First-principles data

Q: What does DFT-PBE give for potassium tetrabromopalladate [P4/mmm, #123]?
A: The calculated maximum gap around the Fermi energy is 1.620 eV and the calculated energy gap between occupied and unoccupied states is 1.200 eV.
In the lab, it shows an optical gap of 1.82 eV (single crystal, 8 K, optical absorption).

Q: What does MS2 give for ordered Sn0.125Si0.375Ge0.5 [P-43m, #215]?
A: The calculated maximum gap around the Fermi energy is 0.608 eV and the calculated energy gap between occupied and unoccupied states is 0.608 eV.

Q: What does HSE06@PBE give for a neutral O vacancy (site 1 of 2) in SrCaAu4O8 [I-4] (28-atom cell)?
A: The calculated maximum gap around the Fermi energy is 2.305 eV and the calculated energy gap between occupied and unoccupied states is 2.305 eV.

Task: estimate the DFT-PBEsol result for vanadium at the zirconium position in ordered Zr0.5Ti0.5O2 [P2/c, #13] (sublattice concentration 1/6).
Answer: calculated maximum gap around the Fermi energy 2.202 eV and calculated energy gap between occupied and unoccupied states 0.384 eV
As measured, undoped Zr0.5Ti0.5O2 (alloy, Pbcn) has a band gap of 3.65 eV (diffuse reflectance at room temperature).

Q: What does WC give for Ge substituting for Ga in YGaAlN3 [Cm] (1 in 6)?
A: The calculated maximum gap around the Fermi energy is 2.039 eV and the calculated energy gap between occupied and unoccupied states is 0.000 eV.

Q: What does DFT-HSE06 give for the point defect O_i^0 in BST 50/50 [Amm2, #38] (cell size N_atoms = 30)?
A: The calculated maximum gap around the Fermi energy is 3.541 eV and the calculated energy gap between occupied and unoccupied states is 3.541 eV.
Experiment gives Ba0.5Sr0.5TiO3 (alloy, Pm-3m) an optical gap of 3.2 eV (film, spin-coated at 8000 rpm on Si, annealed at 850 C, Tauc plot from reflectance).

Q: What does r2SCANh+D4 give for Zn5S3Se2 [I-4m2]?
A: The calculated maximum gap around the Fermi energy is 2.897 eV and the calculated energy gap between occupied and unoccupied states is 2.897 eV.

Q: What does r2SCAN0 give for LaCeCl6 [P-6, #174] (remark: doubtful)?
A: The calculated maximum gap around the Fermi energy is 5.378 eV.

Q: What does HSEsol give for the point defect V_O^0 (site 1 of 3) in calcium sulphate [Pmn21, #31] (cell size N_atoms = 24)?
A: The calculated maximum gap around the Fermi energy is 6.782 eV and the calculated energy gap between occupied and unoccupied states is 6.782 eV.

Task: estimate the B3LYP result for ordered W0.5Mo0.5O3 [P4mm, #99].
Answer: calculated maximum gap around the Fermi energy 1.581 eV and calculated energy gap between occupied and unoccupied states 1.581 eV

Task: estimate the HSE06@PBE result for CdInGaO4 [Imma].
Answer: calculated maximum gap around the Fermi energy 2.424 eV and calculated energy gap between occupied and unoccupied states 2.424 eV

Task: estimate the optB86b-vdW result for the point defect Nb_Li^0 (site 2 of 2) in Li2TaNbS6 [R3, #146] (cell size N_atoms = 30) (remark: doubtful).
Answer: calculated maximum gap around the Fermi energy 0.322 eV

Q: What does r2SCAN0 give for NaLiNb2O6 [R3, #146]?
A: The calculated maximum gap around the Fermi energy is 5.816 eV and the calculated energy gap between occupied and unoccupied states is 5.816 eV.

Q: What does DFT-PBE give for the point defect V_F^0 in rutile magnesium difluoride (cell size N_atoms = 24)?
A: The calculated maximum gap around the Fermi energy is 4.747 eV and the calculated energy gap between occupied and unoccupied states is 0.496 eV.
Experiment gives undoped MgF2 (P42/mnm) a band gap of 12.0 eV.

Q: What does RPBE give for the point defect Hg_Au in rubidium auride [Pm-3m, #221] (sublattice concentration 1/16)?
A: The calculated maximum gap around the Fermi energy is 0.235 eV and the calculated energy gap between occupied and unoccupied states is 0.000 eV.

Task: estimate the DFT (LDA) result for ZnSiN2 [P3m1] (under +1.2% of biaxial strain in the (0001) plane (on the ordered crystal's own axes)).
Answer: calculated maximum gap around the Fermi energy 0.680 eV and calculated energy gap between occupied and unoccupied states 0.680 eV

Task: estimate the DFT-PBE result for the point defect C_P in wurtzite gallium(III) phosphide (sublattice concentration 1/18).
Answer: calculated maximum gap around the Fermi energy 1.263 eV and calculated energy gap between occupied and unoccupied states 0.000 eV
Experiment gives GaP (P63mc) a band gap of 2.19 eV (nanostructure, film, 10 K, photoluminescence excitation).

Q: What does DFT (LDA) give for the point defect V_Na^0 in rocksalt sodium bromide [Fm-3m, #225] (cell size N_atoms = 32)?
A: The calculated maximum gap around the Fermi energy is 3.967 eV and the calculated energy gap between occupied and unoccupied states is 0.000 eV.
When undoped NaBr (rock-salt, Fm-3m) is measured, the band gap is 7.5 eV (approximate).

Q: What does HSE06@PBE give for ordered Mg0.25Zn0.75O [P3m1, #156]?
A: The calculated maximum gap around the Fermi energy is 3.013 eV and the calculated energy gap between occupied and unoccupied states is 3.013 eV.
As measured, Mg0.25Zn0.75O (alloy, P63mc) has a band gap of 3.83 eV (film, optical absorption).

Task: estimate the DFT-HSE06 result for the point defect V_S^0 (site 1 of 7) in W2Mo2SeS7 [Cm, #8] (cell size N_atoms = 24).
Answer: calculated maximum gap around the Fermi energy 1.060 eV and calculated energy gap between occupied and unoccupied states 1.060 eV

Q: What does HSE06@PBE give for In2Al3As5 [Cm]?
A: The calculated maximum gap around the Fermi energy is 1.443 eV and the calculated energy gap between occupied and unoccupied states is 1.443 eV.

Task: estimate the PBE+D3(BJ) result for MoWS2Se2 [P3m1].
Answer: calculated maximum gap around the Fermi energy 0.639 eV and calculated energy gap between occupied and unoccupied states 0.639 eV
Experimentally, MoWS2Se2 (alloy, P63/mmc) has an optical gap of 1.74 eV (nanostructure, UV-Vis absorbance).

Q: What does SCAN give for a neutral In-on-Al antisite in InGaAl2Sb4 [I-42m] (32-atom cell)?
A: The calculated maximum gap around the Fermi energy is 0.645 eV and the calculated energy gap between occupied and unoccupied states is 0.645 eV.

Task: estimate the PBE+D3(BJ) result for the point defect Hf_Sn^0 in HfSnS4 [P-3m1, #164] (cell size N_atoms = 24).
Answer: calculated maximum gap around the Fermi energy 0.436 eV and calculated energy gap between occupied and unoccupied states 0.436 eV